Calculated properties

Compound & Symmetry & Case & experimental value & Method & Volume per atom [Å3/atom] \\
\hline
NiSi2 & Fm-3m & - & volume 13.17 Å³/atom (diffraction) & DFT (PBE) & 13.4 \\
ordered SnS0.5Te0.5 & Pm & -0.75% biaxial strain in the (010) plane & - & DFT (PBEsol) & 28.7 \\
wurtzite ZnS & - & -1% biaxial strain in the (10-10) plane & unstrained ZnS (P63mc): volume 19.81 Å³/atom (diffraction) & Stillinger-Weber (force field) & 19.6 \\
Cr2VAs2I2 & C2/m & +0.8% uniaxial strain along [001] & - & MACE-MPA-0 (machine-learned potential) & 24.3 \\
SnPb2SiGe4 & Amm2 & +1.5% biaxial strain in the (010) plane & - & DFT (LDA) & 27.0 \\
SrFCl & P4/nmm & - & volume 19.74 Å³/atom (diffraction) & DFT (PBE) & 20.4 \\
anti-Ruddlesden-Popper Sr4P2O & - & - & - & DFT (PBEsol) & 25.8 \\
calcium copper tin selenide CaCu2SnSe4 & I-4 & - & - & MACE-MPA-0 (machine-learned potential) & 26.5 \\
InB3N4 & P-43m & - & - & DFT (PBEsol) & 8.0 \\
aluminum scandium gallium nitride AlSc2Ga3N6 & P3m1 & -1% uniaxial strain along [0001] & - & DFT (PBEsol) & 9.8 \\
HfSn2SiO8 & Pmmm & - & - & SevenNet-l3i5 (machine-learned potential) & 11.6 \\
gallium aluminum oxide GaAlO3 & I4/mcm & - & - & DFT (PBE) & 9.8 \\